First-principles data

- monoclinic NbNO2F6 (C2/m, monoclinic), external pressure of 0.5 GPa: PET-OMAD-S+D3(BJ) (machine-learned potential) volume 13.8 Å³ per atom
- cubic NbRuCo4 (F-43m, cubic), biaxially strained by +1.5% in the (111) plane: LDA (remark: doubtful) volume 11.7 Å³ per atom
- rhombohedral Y3Co7Ni2 (R-3m, rhombohedral): r2SCAN (remark: doubtful) volume 14.5 Å³ per atom
- orthorhombic Hg2SnSiP4 (Fmm2, orthorhombic): PBEsol volume 22.9 Å³ per atom
- rock salt mercury(II) sulfide (Fm-3m, cubic): LDA volume 20.1 Å³ per atom [expt.: HgS (F-43m): volume = 25.05 Å³/atom (diffraction)]
- Pt7Sn (Fm-3m): GFN1-xTB (tight binding) volume 16.7 Å³ per atom
- Ca3Cd4In2 (C2/m): PBEsol volume 25.1 Å³ per atom
- orthorhombic AlO (aluminum(II) oxide) (Imm2, orthorhombic): r2SCAN-L volume 14.5 Å³ per atom
- Cd7S3Te4 (R3m): Stillinger-Weber (force field) volume 29.8 Å³ per atom
- trigonal Hf2CoCu3Al2 (P3m1, trigonal), -0.8% [11-20] uniaxial strain: MACE-MPA-0 (machine-learned potential) volume 15.0 Å³ per atom
- triclinic GaS2 (P-1, triclinic): HSE06+D3 volume 23.3 Å³ per atom
- In6N5As (P31m), -0.8% uniaxial strain along [11-20]: GFN1-xTB (tight binding) volume 18.4 Å³ per atom
- tetragonal NaCoC4O4 (I-4m2, tetragonal): HSE06 volume 15.7 Å³ per atom [expt.: NaCoC4O4 (Pbcm): volume = 17.49 Å³/atom (diffraction)]
- O (I4/mmm): vdW-DF2 volume 11.5 Å³ per atom
- triclinic C16H8N2 (P-1, triclinic): rVV10 volume 10.1 Å³ per atom [expt.: volume = 10.40 Å³/atom (293 K, diffraction)]
- orthorhombic MgHgZnTe3 (Imm2, orthorhombic): PBEsol volume 31.8 Å³ per atom
- orthorhombic Mo2TiVO8 (Cmmm, orthorhombic): PBEsol (remark: not the ground state; doubtful) volume 10.4 Å³ per atom
- tetragonal Zr4MoGa3 (I4/mcm, tetragonal): HSE06 volume 18.7 Å³ per atom
- pyrite-type plumbic oxide: PBEsol volume 12.9 Å³ per atom [expt.: PbO2 (P42/mnm): volume = 13.87 Å³/atom (diffraction)]
- Au2PBi (I-42d): r2SCAN volume 23.9 Å³ per atom
- monoclinic NaBi2S3F (P21/m, monoclinic): PBEsol volume 22.4 Å³ per atom
- tetragonal LaZn3Al (I4mm, tetragonal): r2SCAN volume 19.7 Å³ per atom
- trigonal MgZn2SSe2 (P3m1, trigonal): BEEF-vdW volume 19.4 Å³ per atom
- C6H2F4O2 (P21/c), at 2 GPa: HSE06+D3 volume 9.6 Å³ per atom